Computed values

hexagonal close-packed Nb by DFT-PBE -> atomic volume 18.6 Å^3/atom; vs experimental value: Nb (Im-3m): volume = 18.56 Å³/atom (diffraction)
ordered Ge0.25Si0.75 in Fmm2, no. 42, [001] axis strained uniaxially by -1% by SevenNet-l3i5 (machine-learned potential) -> strain-induced change in total energy 0.524 meV atom⁻¹, axial stress under uniaxial loading (tensile positive) -0.749 GPa
KCuF3 in Pm-3m, no. 221 by DFT-PBEsol -> DOS near EF (about ±0.2 eV) 0.337 states/eV per atom
Ho2Mn3Pd3 in P63/mmc by DFT-PBE -> unit-cell parameter a 5.844 Å, lattice constant c 9.416 Å